{"formula": "monoclinic CaSe₂O₅", "sg": "#15", "xc": "DFT-HSE06", "lattice parameter along the a axis [Å]": 8.221, "b [Å]": 11.61, "unit cell dimension c [Å]": 6.310}
{"formula": "hexagonal Hf₂Cr₃Ir", "sg": "#194", "case": "Hf-site Ti (Ti_Hf), 25% Ti-doped", "xc": "DFT-r2SCAN", "lattice parameter along the a axis [Å]": 4.896, "unit cell dimension c [Å]": 8.489, "average nearest-neighbor distance at the 16-coordinate dopant site [Å]": 2.943, "volume change per atom [%]": -2.087}
{"formula": "Ga7NAs6", "sg": "I-4m2", "case": "Al substituting for Ga (site 2 of 4), 1 in 14", "xc": "DFT-r2SCAN", "lattice parameter along the a axis [Å]": 3.904, "unit cell dimension c [Å]": 38.25, "average nearest-neighbor distance at the 4-coordinate dopant site [Å]": 2.429, "volume change per atom [%]": 0.044}
{"formula": "ZnTe", "case": "Zn-site Ga (Ga_Zn), 6.25% Ga-doped", "xc": "DFT-r2SCAN", "lattice parameter along the a axis [Å]": 6.141, "average nearest-neighbor distance at the 4-coordinate dopant site [Å]": 2.776, "volume change per atom [%]": 1.325}
{"formula": "triclinic BaAg₂SnS₃Se", "sg": "#1", "xc": "DFT-r2SCAN", "lattice parameter along the a axis [Å]": 6.463, "b [Å]": 6.507, "unit cell dimension c [Å]": 6.544}
{"formula": "MnCo2Ge", "sg": "Fm-3m", "case": "Al substituting for Mn, 1 in 8", "xc": "DFT-PBEsol", "lattice parameter along the a axis [Å]": 5.656, "average nearest-neighbor distance at the 8-coordinate dopant site [Å]": 2.439, "volume change per atom [%]": 0.130}
{"formula": "monoclinic Cs₂Co₃S₄", "sg": "#12", "xc": "DFT-HSE06", "lattice parameter along the a axis [Å]": 12.86, "b [Å]": 14.05, "unit cell dimension c [Å]": 5.830}
{"formula": "Au3Ag9Sn4", "sg": "P3m1", "case": "Pd substituting for Ag (site 4 of 9), 11.1% Pd", "xc": "DFT-r2SCAN", "lattice parameter along the a axis [Å]": 3.075, "unit cell dimension c [Å]": 37.70, "average nearest-neighbor distance at the 12-coordinate dopant site [Å]": 2.925, "volume change per atom [%]": -1.188}
{"formula": "rhombohedral Na₂ZrTeO₆", "sg": "#148", "case": "Zr-site vanadium, 1 in every 4 substituted", "xc": "DFT-r2SCAN", "lattice parameter along the a axis [Å]": 5.470, "unit cell dimension c [Å]": 13.50, "average nearest-neighbor distance at the 6-coordinate dopant site [Å]": 1.968, "volume change per atom [%]": -2.669}
{"formula": "NiAs-type MgTe", "sg": "#194", "case": "Mg-site Au (Au_Mg), 1 in every 24 substituted", "xc": "DFT-r2SCAN", "lattice parameter along the a axis [Å]": 4.208, "unit cell dimension c [Å]": 6.858, "average nearest-neighbor distance at the 6-coordinate dopant site [Å]": 2.987, "volume change per atom [%]": -0.075}
{"formula": "orthorhombic Ag₃PSe₄", "sg": "#31", "case": "Se-site Si (Si_Se) (site 1 of 3), 12.5% Si-doped", "xc": "DFT-r2SCAN", "lattice parameter along the a axis [Å]": 7.747, "b [Å]": 7.437, "unit cell dimension c [Å]": 6.624, "mean distance between the dopant and the closest atom [Å]": 2.310, "volume change per atom [%]": -2.214}
{"formula": "Ru7Co3", "sg": "P-6m2", "case": "Ga substituting for Co (site 2 of 2), 11.1% Ga", "xc": "DFT-r2SCAN", "lattice parameter along the a axis [Å]": 2.675, "unit cell dimension c [Å]": 20.85, "average nearest-neighbor distance at the 12-coordinate dopant site [Å]": 2.655, "volume change per atom [%]": 0.868}
{"formula": "monoclinic ordered Sn₀.₁₂₅Ge₀.₅₆₂₅Si₀.₃₁₂₅", "sg": "#8", "xc": "DFT-r2SCAN", "lattice parameter along the a axis [Å]": 6.986, "b [Å]": 4.034, "unit cell dimension c [Å]": 26.56}
{"formula": "trigonal HfTaC₂", "sg": "#156", "case": "Hf-site Zr (Zr_Hf) (site 1 of 3), 1 in every 9 substituted", "xc": "DFT-r2SCAN", "lattice parameter along the a axis [Å]": 3.216, "unit cell dimension c [Å]": 15.77, "average nearest-neighbor distance at the 6-coordinate dopant site [Å]": 2.317, "volume change per atom [%]": 0.274}
{"formula": "Ba2CoSi2O7", "sg": "P-421m", "case": "Sr substituting for Ba, 25% Sr", "xc": "DFT-HSE06", "lattice parameter along the a axis [Å]": 8.192, "unit cell dimension c [Å]": 5.347, "average nearest-neighbor distance at the 8-coordinate dopant site [Å]": 2.686, "volume change per atom [%]": -2.353}
{"formula": "In3Au4Sb3Bi2", "sg": "Cm", "case": "Pb substituting for Bi (next to 4 Au and 6 Sb), 1 in 6", "xc": "DFT-PBEsol", "lattice parameter along the a axis [Å]": 7.991, "b [Å]": 4.608, "unit cell dimension c [Å]": 16.86, "average nearest-neighbor distance at the 10-coordinate dopant site [Å]": 3.291, "volume change per atom [%]": 0.028}
{"formula": "orthorhombic As₂S₅", "sg": "#43", "case": "S-site Cl (Cl_S) (next to 2 As), 1 in every 30 substituted", "xc": "DFT-PBEsol", "lattice parameter along the a axis [Å]": 10.56, "b [Å]": 22.66, "unit cell dimension c [Å]": 6.559, "volume change per atom [%]": 2.948}
{"formula": "monoclinic ordered InP₀.₁₂₅As₀.₇₅Sb₀.₁₂₅", "sg": "#8", "case": "In-site Pb (Pb_In) (site 8 of 8), 1 in every 16 substituted", "xc": "DFT-r2SCAN", "lattice parameter along the a axis [Å]": 29.47, "b [Å]": 4.362, "unit cell dimension c [Å]": 7.547, "average nearest-neighbor distance at the 4-coordinate dopant site [Å]": 2.777, "volume change per atom [%]": 1.244}
{"formula": "Cs2PdI2Cl4", "sg": "I4/mmm", "case": "K substituting for Cs, 1 in 8", "xc": "DFT-r2SCAN", "lattice parameter along the a axis [Å]": 8.190, "unit cell dimension c [Å]": 8.894, "average nearest-neighbor distance at the 18-coordinate dopant site [Å]": 4.032, "volume change per atom [%]": -1.052}
{"formula": "hexagonal Mg₃Pt₃Zn₂", "sg": "#193", "case": "Zn-site Hg (Hg_Zn), 1 in every 8 substituted", "xc": "DFT-r2SCAN", "lattice parameter along the a axis [Å]": 7.729, "unit cell dimension c [Å]": 5.158, "average nearest-neighbor distance at the 8-coordinate dopant site [Å]": 2.776, "volume change per atom [%]": 1.821}
{"formula": "BaPdP", "sg": "P213", "xc": "DFT-r2SCAN", "lattice parameter along the a axis [Å]": 6.600}
{"formula": "cubic Rh₃Ni", "sg": "#221", "case": "Ni-site Zn (Zn_Ni), 1 in every 8 substituted", "xc": "DFT-r2SCAN", "lattice parameter along the a axis [Å]": 3.751, "average nearest-neighbor distance at the 12-coordinate dopant site [Å]": 2.678, "volume change per atom [%]": 0.499}
{"formula": "monoclinic FeNbO₄", "sg": "#12", "case": "O-site N (N_O) (site 2 of 4), 1 in every 24 substituted", "xc": "DFT-HSE06", "remark": "not the ground state", "lattice parameter along the a axis [Å]": 12.58, "b [Å]": 3.816, "unit cell dimension c [Å]": 6.624, "average nearest-neighbor distance at the 2-coordinate dopant site [Å]": 1.789, "volume change per atom [%]": -0.659}
{"formula": "monoclinic ordered In₀.₈Al₀.₂P₀.₄As₀.₆", "sg": "#8", "case": "In-site Zn (Zn_In) (site 2 of 4), 1 in every 12 substituted", "xc": "DFT-r2SCAN", "lattice parameter along the a axis [Å]": 7.198, "b [Å]": 4.159, "unit cell dimension c [Å]": 17.36, "average nearest-neighbor distance at the 4-coordinate dopant site [Å]": 2.446, "volume change per atom [%]": -1.800}
{"formula": "trigonal NiCu₃Al₆", "sg": "#156", "xc": "DFT-r2SCAN", "lattice parameter along the a axis [Å]": 4.089, "unit cell dimension c [Å]": 9.830, "ρ_calc [g cm⁻³]": 4.796, "mean distance to the closest neighbouring atom [Å]": 2.431, "smallest interatomic separation [Å]": 2.393}
{"formula": "trigonal Sc₃Ir₂Ga₃", "sg": "#157", "case": "Sc-site La (La_Sc), 1 in every 9 substituted", "xc": "DFT-r2SCAN", "lattice parameter along the a axis [Å]": 6.774, "unit cell dimension c [Å]": 3.683, "volume change per atom [%]": 2.850}
{"formula": "monoclinic Mg₆ZnAl", "sg": "#12", "case": "Zn-site Ga (Ga_Zn), 1 in every 4 substituted", "xc": "DFT-r2SCAN", "lattice parameter along the a axis [Å]": 6.105, "b [Å]": 6.104, "unit cell dimension c [Å]": 9.224, "average nearest-neighbor distance at the 12-coordinate dopant site [Å]": 2.988, "volume change per atom [%]": 0.265}
{"formula": "monoclinic ordered Sc₀.₆₂₅In₀.₃₇₅N", "sg": "#10", "xc": "DFT-r2SCAN", "lattice parameter along the a axis [Å]": 6.411, "b [Å]": 3.237, "unit cell dimension c [Å]": 9.133}
{"formula": "tetragonal Mg₂Pt", "sg": "#140", "xc": "DFT-r2SCAN", "lattice parameter along the a axis [Å]": 6.313, "unit cell dimension c [Å]": 5.645, "ρ_calc [g cm⁻³]": 7.194, "mean distance to the closest neighbouring atom [Å]": 2.707, "smallest interatomic separation [Å]": 2.707, "lab value": "a = 6.334, c = 5.621 Å (cell quoted from ICSD entry 245120)"}
{"formula": "tetragonal PbTe₃", "sg": "#129", "case": "Te-site Cl (Cl_Te) (next to 6 Te), 1 in every 24 substituted", "xc": "DFT-r2SCAN", "lattice parameter along the a axis [Å]": 4.554, "unit cell dimension c [Å]": 12.90, "average nearest-neighbor distance at the 6-coordinate dopant site [Å]": 3.338, "volume change per atom [%]": -0.780}
{"formula": "trigonal PdPtSb₂", "sg": "#164", "xc": "DFT-r2SCAN", "lattice parameter along the a axis [Å]": 4.133, "unit cell dimension c [Å]": 5.619}
{"formula": "rhombohedral RbBrCl₂", "sg": "#166", "xc": "DFT-r2SCAN", "lattice parameter along the a axis [Å]": 6.044, "unit cell dimension c [Å]": 11.65}